DFT results

## orthorhombic calcium titanium oxide (CaTi2O4) (Cmcm)
r2SCAN+U results
dω/dP of the highest-frequency phonon: 4.8 cm-1/GPa
Grüneisen parameter of the highest-frequency mode: 1.18
minimum Grüneisen coefficient of vibrational modes with wavenumbers of at least 50 cm-1: 0.74
bulk modulus: 176 GPa

## triclinic AsTeS2 (P1)
r2SCAN+rVV10 results
dω/dP of the highest-frequency phonon: -5.5 cm-1/GPa
Grüneisen parameter of the highest-frequency mode: -0.12
minimum Grüneisen coefficient of vibrational modes with wavenumbers of at least 50 cm-1: -0.9
bulk modulus: 7.9 GPa

## Ba3Ta4O12 (Im-3m)
r2SCAN meta-GGA results
dω/dP of the highest-frequency phonon: 7.9 cm-1/GPa
Grüneisen parameter of the highest-frequency mode: 2.19
minimum Grüneisen coefficient of vibrational modes with wavenumbers of at least 50 cm-1: -1.19
bulk modulus: 203 GPa

## orthorhombic manganese germanide (Mn3Ge) (Pmmn)
r2SCAN meta-GGA results
dω/dP of the highest-frequency phonon: 5.5 cm-1/GPa
Grüneisen parameter of the highest-frequency mode: 1.49
minimum Grüneisen coefficient of vibrational modes with wavenumbers of at least 50 cm-1: -0.2
bulk modulus: 71 GPa
observed: Mn3Ge (hexagonal, P63/mmc): bulk modulus 66 GPa (resonant ultrasound spectroscopy)

## YPt2Ge2 (P4/nmm)
r2SCAN meta-GGA results
remark: In frozen waves, with the same functional and other k-points, the mode nearest to the one at 153 cm⁻¹ lies at 163, so that frequency is doubtful
dω/dP of the highest-frequency phonon: 4.0 cm-1/GPa
Grüneisen parameter of the highest-frequency mode: 2.24
minimum Grüneisen coefficient of vibrational modes with wavenumbers of at least 50 cm-1: 1.4
bulk modulus: 144 GPa

## rhombohedral lanthanum titanium oxide (La4Ti3O12) (R-3)
r2SCAN meta-GGA results
dω/dP of the highest-frequency phonon: 5.7 cm-1/GPa
Grüneisen parameter of the highest-frequency mode: 1.23
minimum Grüneisen coefficient of vibrational modes with wavenumbers of at least 50 cm-1: 0.05
bulk modulus: 163 GPa

## trigonal silver scandium selenide (AgScSe2) (P-3m1)
r2SCAN meta-GGA results
dω/dP of the highest-frequency phonon: 3.9 cm-1/GPa
Grüneisen parameter of the highest-frequency mode: 1.00
minimum Grüneisen coefficient of vibrational modes with wavenumbers of at least 50 cm-1: 1.0
bulk modulus: 68 GPa

## monoclinic indium titanium oxide (In2Ti2O7) (C2/m)
r2SCAN meta-GGA results
dω/dP of the highest-frequency phonon: 6.2 cm-1/GPa
Grüneisen parameter of the highest-frequency mode: 0.97
minimum Grüneisen coefficient of vibrational modes with wavenumbers of at least 50 cm-1: -3.4
bulk modulus: 138 GPa

## SrV2O6 (C2/c)
r2SCAN meta-GGA results
dω/dP of the highest-frequency phonon: 4.8 cm-1/GPa
Grüneisen parameter of the highest-frequency mode: 0.13
bulk modulus: 28 GPa

## beta-brass (CuZn)
r2SCAN meta-GGA results
dω/dP of the highest-frequency phonon: 3.4 cm-1/GPa
Grüneisen parameter of the highest-frequency mode: 2.17
minimum Grüneisen coefficient of vibrational modes with wavenumbers of at least 50 cm-1: 2.17
bulk modulus: 135 GPa
observed: bulk modulus 116.2 GPa (298 K, adiabatic)

## tetragonal iron aluminum germanide (Fe6AlGe) (P4/mmm)
r2SCAN meta-GGA results
dω/dP of the highest-frequency phonon: 3.5 cm-1/GPa
Grüneisen parameter of the highest-frequency mode: 1.55
minimum Grüneisen coefficient of vibrational modes with wavenumbers of at least 50 cm-1: 1.3
bulk modulus: 158 GPa

## orthorhombic Hg2CdTe2S (Cmc21)
r2SCAN+rVV10 results
dω/dP of the highest-frequency phonon: 10.0 cm-1/GPa
Grüneisen parameter of the highest-frequency mode: 1.77
minimum Grüneisen coefficient of vibrational modes with wavenumbers of at least 50 cm-1: 1.2
bulk modulus: 48 GPa